Simulation summary

crystal, space group, case, functional, remark, result, experiment
ordered HfS1.25Se0.25Te0.5, "P3m1, no. 156", -, rev-vdW-DF2, -, volume per atom 24.1 Å³ per atom, -
Ru9Pt, "P-6m2, no. 187", -, DFT (PBEsol), -, volume per atom 13.5 Å³ per atom, -
LuYAl2O6, "Fm-3m, no. 225", -, DFT (PBE), -, volume per atom 10.0 Å³ per atom, -
ordered Ge2.5Si0.5N4, "R-3m, no. 166", "(11-20) plane strained biaxially by +2.25%, remaining dimensions unchanged", DFT (PBE), doubtful, conduction-band effective mass 0.18 m₀, -
2H-SiC, P63mc, started as wurtzite, revTPSS, -, computed minimum direct energy gap 3.874 eV, "SiC (3C, F-43m): smallest direct gap 6.0 eV (298 K)"
ordered Si1.5Ge0.5C, "P3m1, no. 156", pressure: 4.5 GPa, DFT (PBEsol), -, DOS within ~0.4 eV of EF 0.214 states/eV per atom, -
NbTi3Si4, Pmmm, +1.5% biaxial strain in the (100) plane, PW91, -, DOS within ~0.2 eV of EF 0.635 states/eV per atom; total energy per atom referenced to zero strain 3.800 meV/atom; mean in-plane normal stress in the tension-positive convention 2.936 GPa, -
Sc2InAlO6, R3, R3 order with 100% unlike pairs, DFT-LDA, -, "E − E(R3 order, 46% unlike pairs) 9.776 meV/atom", -
antiperovskite ZnCo3C, -, -, DFT (PBE), -, DOS within ~0.2 eV of EF 0.753 states/eV per atom; spin polarization P close to the Fermi level -57.83 %; largest atomic spin magnetic moment 0.381 μB, -
TiMoTe4, "P2_1/m, no. 11", -, PBE+D3(BJ), -, volume per atom 24.9 Å³ per atom, -
TaVSe5, "I4mm, no. 107", -, DFT (PBEsol), -, enthalpy of formation -0.17 eV atom⁻¹, -
SrAl2ZrO6, P4/mmm, -, DFT (PBE), -, harmonic average of the effective mass of holes over crystal directions 0.800 m₀, -
KI, Fm-3m, at 4.5 GPa, DFT (PBEsol), -, computed band gap Eg 4.26 eV, "KI (rocksalt, Fm-3m) at ambient pressure: band gap 6.0 eV"
Co3ZnN, "Pm-3m, no. 221", -, DFT (PBE), -, enthalpy of formation -0.11 eV atom⁻¹, -
calcite-type AlBO3, -, (0001)-plane biaxial strain: -3%, DFT (PBEsol), -, static dielectric constant ε0 7.9, -
TaC, "P6_3mc, no. 186", "initial symmetry P63mc, configuration 2", r2SCAN meta-GGA, doubtful: it includes the strain energy of another functional's geometry, relative total energy (P3m1 phase taken as zero) 0.45 meV/atom, -
NiBr2, "P-3m1, no. 164", -, rev-vdW-DF2, without LO-TO splitting, maximum zone-center phonon frequency (no LO-TO splitting) 201 cm-1, -
YCr2Fe10, "Immm, no. 71", -, DFT (PBE), -, largest atomic spin magnetic moment 2.380 μB, -
B3P2N, -, sheet, DFT (PBE), -, electron affinity χ 3.68 eV, -
ordered GaAs0.5Sb0.5, "R3m, no. 160", -, CHGNet 0.3.0 (machine-learned potential), -, volume per atom 26.6 Å³ per atom, -
Au2O3Cl, "R-3m, no. 166", -, SevenNet-0 (machine-learned potential), -, enthalpy of formation 0.02 eV atom⁻¹, -
Nb2InC MAX phase, -, -, DFT (PBEsol), -, volume per atom 15.4 Å³ per atom, -
Ni3Cu3Sn2, "Pm, no. 6", +2% [100] uniaxial strain, DFT (PBEsol), -, volume per atom 13.1 Å³ per atom, -
HfC, Fm-3m, on the lattice of HfN, PET-OMAD-S (machine-learned potential), -, shear modulus (VRH average) 188.6 GPa; Young's modulus (Voigt–Reuss–Hill average) 469.9 GPa; C11 703.6 GPa; C12 110.8 GPa; C44 138.2 GPa; ν (Hill average) 0.246, "unstrained HfC (B1 NaCl, Fm-3m): C12 114 GPa (298 K), C44 180 GPa (298 K); unstrained HfC (Fm-3m): shear modulus 179 GPa (ceramic, 298 K, self-bonded sintered compact), C11 500 GPa, Poisson's ratio 0.18 (298 K); unstrained HfC (rock salt, Fm-3m): Young's modulus 424 GPa"
Tl4FeF7, "F-43m, no. 216", -, PBE+U, -, volume per atom 25.0 Å³ per atom, -
Ta2VP3, "P-6, no. 174", -, DFT (PBEsol), -, DOS within ~0.2 eV of EF 0.486 states/eV per atom, -
CsAuBr2Cl, "Cm, no. 8", pressure: 0.5 GPa, DFT (PBEsol), -, unit-cell parameter a 10.60 angstrom; lattice parameter b 10.67 angstrom; lattice constant c 7.620 angstrom; density ρ 5.627 g/cm3; mean nearest-neighbour distance 2.685 angstrom; minimum first-shell coordination distance d_min of Cl 2.336 angstrom, -
ordered Sn0.25Ge0.25Si0.5O2, "P1, no. 1", "+1.6% strain along the [001] axis, no transverse cell relaxation", DFT (PBE), -, mean nearest-neighbour distance 1.683 angstrom; minimum first-shell coordination distance d_min of Sn 1.940 angstrom; d_max from Sn to its first coordination shell 1.965 angstrom, -
Pb3HfTi2O9, "Cmmm, no. 65", pressure: 4 GPa, r2SCAN+rVV10, -, computed minimum direct energy gap 2.475 eV, -
Na2FeSe2O8, "C2/c, no. 15", -, PBE+U, -, unit-cell parameter a 10.56 angstrom; lattice parameter b 8.526 angstrom; lattice constant c 9.507 angstrom; β (conventional cell) 118.9 deg, -
Al4Te2SeS, -, sheet, HSE06@PBE, doubtful, valence band maximum below the vacuum level 5.49 eV, -
Fe2CoNi, "P4mm, no. 99", +3% [110] uniaxial strain, DFT (PBEsol), -, magnetization M 1.93 μB per atom, -